Calculated properties

Ag3SbSe3 [R-3], As substituting for Sb, 1 in 4
functional: hybrid DFT (HSE06)
unit-cell edge length a: 7.511 angstrom
length of lattice vector c: 21.11 angstrom
average of the 6 shortest interatomic distances from the doping site: 2.838 angstrom
atomic volume change ΔΩ/Ω<sub>0</sub>: -0.012 %

Nb4Pd9Pt3 [Cm]
functional: DFT (PBEsol)
density of states within about 0.4 eV of the Fermi energy: 0.543 states/eV per atom
formation energy referenced to the Pmmn phases of NbPt<sub>3</sub> and NbPd<sub>3</sub>: -26.57 meV/atom

TiCo<sub>2</sub>NiSi<sub>2</sub> [P2<sub>1</sub>/m, no. 11]
functional: mBEEF
density of states within about 0.4 eV of the Fermi energy: 0.597 states/eV per atom

Cu3Au-type Ni<sub>3</sub>Sn, Zn dopant on a Sn site, 1 in 8
functional: DFT (PBEsol)
density of states within about 0.4 eV of the Fermi energy: 0.995 states/eV per atom

Hf<sub>2</sub>Mo<sub>4</sub>CN<sub>5</sub> [C2, no. 5], neutral vacancy on the N sublattice (site 2 of 3), 36-atom cell
functional: DFT (r2SCAN)
density of states within about 0.4 eV of the Fermi energy: 0.377 states/eV per atom

BaAg<sub>2</sub>Bi<sub>2</sub> [P-1, no. 2], In dopant on an Ag site (6-fold site), 1 in 12
functional: r2SCAN+rVV10+SOC
remark: doubtful: it includes the strain energy of another functional's geometry
substitution energy: -0.02 eV

SrAg3Ga4 [P4/mmm]
functional: DFT (PBEsol)
ρ<sub>calc</sub>: 6.988 g/cc
mean NN distance: 2.724 angstrom
average distance between Ag and its 5 nearest neighbours: 2.646 angstrom

V2MoAu, (100) film, about 9 Å thick (on the ordered crystal's own axes), with Pt for the outermost Au
functional: DFT (PBEsol)
net magnetic moment μ: 0.25 μB per atom

CoB [Cmcm]
functional: DFT (r2SCAN)
volume: 7.6 Å³/atom
observed: CoB (Pnma): volume = 7.86 Å³/atom (diffraction)

Cu<sub>4</sub>CdHgSi<sub>2</sub>O<sub>8</sub> [Pm, no. 6]
functional: r2SCAN50
remark: doubtful: it includes the strain energy of another functional's geometry
formation energy referenced to the Pmn21 phases of Cu<sub>2</sub>HgSiO<sub>4</sub> and Cu<sub>2</sub>CdSiO<sub>4</sub>: 4.670 meV/atom

MoSn<sub>3</sub>S<sub>4</sub>Te<sub>4</sub> [Cm, no. 8], neutral Mo interstitial, 24-atom cell
functional: MVS
density of states within about 0.4 eV of the Fermi energy: 0.312 states/eV per atom

YTaO4 [Pmn21], neutral Y vacancy, 24-atom cell
functional: DFT (r2SCAN)
total spin magnetic moment of the cell: 3 Bohr magnetons
highest spin moment of any atom: 0.876 Bohr magnetons